{"formula": "hexagonal ordered GaTe0.5Se0.5", "sg": "P-6m2", "observed": "GaTe0.5Se0.5 (alloy, monoclinic, C2/m): band gap = 1.8 eV (nanostructure, photoluminescence)", "xc": "HSE06@PBE", "calculated band gap [eV]": 0.75}
{"formula": "orthorhombic SnSi2O6", "sg": "C222", "case": "+2.4% uniaxial deformation along [010]", "xc": "PBEsol", "calculated band gap [eV]": 3.23}
{"formula": "MnFe4Co2", "sg": "Fmm2", "case": "+1.6% biaxial strain in the (001) plane", "xc": "LDA", "calculated band gap [eV]": 0.00}
{"formula": "monoclinic ZnSiO3 (zinc metasilicate)", "sg": "C2/m", "case": "+1% uniaxial deformation along [010]", "xc": "PBEsol", "calculated band gap [eV]": 2.62}
{"formula": "trigonal Si2CGe", "sg": "P3m1", "case": "under uniaxial strain of -2.25% in the [0001] direction, other dimensions fixed", "xc": "PBE", "calculated band gap [eV]": 0.00}
{"formula": "tetragonal ordered AlAs0.5P0.5", "sg": "P-4m2", "xc": "r2SCAN", "calculated band gap [eV]": 1.60}
{"formula": "FeGeSiO6", "sg": "P2", "xc": "LAK", "calculated band gap [eV]": 0.81}
{"formula": "hexagonal PbS (lead sulfide)", "sg": "P63mc", "observed": "PbS (phase not stated): band gap = 0.4 eV (298 K, depends on assumed effective masses, p-n junction measurements)", "xc": "HSE06", "calculated band gap [eV]": 0.57}
{"formula": "Ruddlesden-Popper Sr2MnO4", "xc": "rSCAN", "calculated band gap [eV]": 1.33}
{"formula": "orthorhombic Ti8CN3", "sg": "C222", "case": "4 GPa", "xc": "PBE", "calculated band gap [eV]": 0.00}
{"formula": "cubic CaLaNi2S6", "sg": "Fm-3m", "xc": "revPBE", "calculated band gap [eV]": 0.00}
{"formula": "tetragonal Hf5C2N3", "sg": "I4/mmm", "xc": "LAK", "calculated band gap [eV]": 0.00}